DFT results

We ran r²SCAN shifted to the HSE06 gap on Ra6ThO8 (space group Fm-3m) and found that its refractive index at long wavelengths is 1.88, its electronic permittivity is 3.55, its refractive index at 589 nm is 1.92, its Abbe number is 31, its onset of direct absorption at 1 per μm is 4.13 eV and its calculated onset above band gap is 0.56 eV.

Measurements on H3N (P213) find a refractive index of 1.438 (film, at 670 nm, 95 K, two-angle laser interferometry). When cubic H3N (space group No. 198) is calculated with r²SCAN+rVV10 shifted to the HSE06 gap, the refractive index at long wavelengths is 1.50, the electronic permittivity is 2.25, the refractive index at 589 nm is 1.51, the Abbe number is 62, the onset of direct absorption at 1 per μm is 6.61 eV and the calculated onset above band gap is 0.36 eV.

When tetragonal AgI4KLi2 (space group No. 121) is calculated with r²SCAN+rVV10 shifted to the HSE06 gap, the refractive index at long wavelengths is 1.92, the electronic permittivity is 3.70, the refractive index at 589 nm is 1.98, the birefringence at long wavelengths is 0.060, the birefringence at 589 nm is 0.066 and the Abbe number is 22.

We ran r²SCAN+U shifted to the HSE06 gap on Cu2Co3O8 (space group P-1) and found that its refractive index at long wavelengths is 3.89, its electronic permittivity is 15.1, its refractive index at 589 nm is 2.95, its birefringence at long wavelengths is 0.811, its birefringence at 589 nm is 0.206 and its onset of direct absorption at 1 per μm is 0.79 eV.